Q: What does DFT-PBEsol give for InAlN2 (space group P3m1) (-3% uniaxial strain along [0001])?
A: The hole mass (harmonic mean over directions) is 0.488 m_e, the energy relative to the unstrained cell is 8.827 meV/atom and the uniaxial stress, positive in tension is -6.998 GPa.

Q: What does GW (G₀W₀@PBE) give for matlockite (PbFCl)?
A: The computed band gap is 4.8 eV.
Experiment gives PbFCl (P4/nmm) a band gap of 5.2 eV (single crystal, reflection spectroscopy).

Task: estimate the DFT-PBE result for a two-dimensional crystal of MoWSe$_{3}$Te (uniaxial ε = +0.75% along the shortest lattice translation).
Answer: energy relative to the unstrained cell 0.581 meV/atom and uniaxial stress, positive in tension 0.741 N/m

Task: estimate the WC result for TaLaCo$_{2}$N$_{4}$ (space group No. 119) (pressurized to 6 GPa).
Answer: density of states within about 0.2 eV of the Fermi level 1.029 states/eV per atom, spin polarisation near the Fermi level -61.74 % and largest spin moment on one atom 2.104 μB

Task: estimate the PET-OMAD-S (machine-learned potential) result for Al$_{4}$CdO$_{7}$ (space group No. 15).
Answer: volume 12 Å³ per atom

Q: What does DFT (LDA) give for SnIn$_{2}$AgAu$_{4}$ (space group No. 25) (uniaxial ε_[100] = -2.25%, ε$_{⊥}$ = 0)?
A: The density of states within about 0.2 eV of the Fermi level is 0.319 states/eV per atom.

Q: What does HSE06@PBE give for Ge$_{2}$SSe (space group No. 31)?
A: The computed band gap is 1.6 eV.
Experiment gives Ge2SSe (alloy, Pnma) a band gap of 1.38 eV (polarised absorption and photoreflectance).

Task: estimate the DFT-r2SCAN result for stannic oxide (SnO$_{2}$) (space group No. 194).
Answer: density 2.898 g/cm³, mean distance to the nearest neighbour 1.914 Å, lattice constant a 6.253 Å, lattice constant c 10.20 Å and mean distance from the Sn site to its 4 nearest neighbours 1.914 Å
Measurements on SnO2 (cassiterite, P42/mnm) find a density of 6.993 g/cm³.

Task: estimate the PET-OMat-S (machine-learned potential) result for Ni2GeSi (space group Pmm2) (+0.8% uniaxial strain along [100]).
Answer: volume 12 Å³ per atom

Task: estimate the DFT-r2SCAN result for monoclinic indium monoselenide.
Answer: computed band gap 0.9 eV
Experimentally, InSe (phase not stated) has a band gap of 1.3 eV (298 K, direct, bulk).

Q: What does PET-OMat-S (machine-learned potential) give for Mo$_{2}$TiHfSi$_{4}$ (space group No. 6)?
A: The formation energy is -0.5 eV per atom.

Task: estimate the DFT-PBEsol result for cesium sodium lanthanum chloride (Cs$_{2}$NaLaCl$_{6}$) (space group No. 123) (pressurized to 2 GPa) (remark: doubtful).
Answer: hole mass (harmonic mean over directions) 3.991 m_e